Compound, Symmetry, experiment, Functional, Isotropic shear modulus [GPa], Isotropic Young's modulus [GPa], Isotropic Poisson's ratio, Elastic constant C11 [GPa], Elastic constant C12 [GPa], Elastic constant C13 [GPa]
1T-TiSe2, P-3m1, "C11 120 GPa (trigonal, single crystal, inelastic neutron scattering), C12 42 GPa", HSEsol, 23.1, 55.4, 0.200, 119, 24.9, 7.5